DFT results

At the r2SCAN+D3(BJ)-ATM level, Ga2Zn5La [Immm, no. 71] shows a formation energy of -0.3 eV/atom.

At the WC level, AuAlS2 [R-3m] (remark: doubtful: it includes the strain energy of another functional's geometry) shows a formation energy of -0.7 eV/atom.

At the MACE-MPA-0 (machine-learned potential) level, Ag4PtCu4 [I4/mmm, no. 139] shows a formation energy of 0.0 eV/atom.

According to GGA-PBEsol, AgCrTi2 [P4/mmm, no. 123] has a formation energy of 0.0 eV/atom.

At the LDA level, RbK2H2F [I4/mmm] (remark: doubtful: it includes the strain energy of another functional's geometry) shows a formation energy of -1.3 eV/atom.

At the r²SCAN level, In10N2AsP3Sb4 [Pm] (remark: doubtful: it includes the strain energy of another functional's geometry) shows a formation energy of -0.1 eV/atom.

According to TM, SrRbSb [P4/nmm, no. 129] has a formation energy of -0.8 eV/atom.

According to HSE06, chalcopyrite InCuS2 has a formation energy of -0.6 eV/atom. Experimentally, InCuS2 (I-42d) has a formation enthalpy of -0.574 eV per atom (give or take 0.034, from 902 to 1,110 K, by Knudsen-cell mass spectrometry).

According to GGA-PBEsol, PtTiO4 [I41md, no. 109] has a formation energy of -1.8 eV/atom.

According to PET-OMat-S (machine-learned potential), Nb2PdTe5Se [Cm, no. 8] (remark: doubtful: it includes the strain energy of another functional's geometry) has a formation energy of -0.5 eV/atom.

According to rSCAN, Al2Cu2STe3 [C2, no. 5] (remark: doubtful: it includes the strain energy of another functional's geometry) has a formation energy of -0.5 eV/atom.

At the SG4 level, Nb6PtGa [I4/mmm] (remark: doubtful: it includes the strain energy of another functional's geometry) shows a formation energy of -0.3 eV/atom.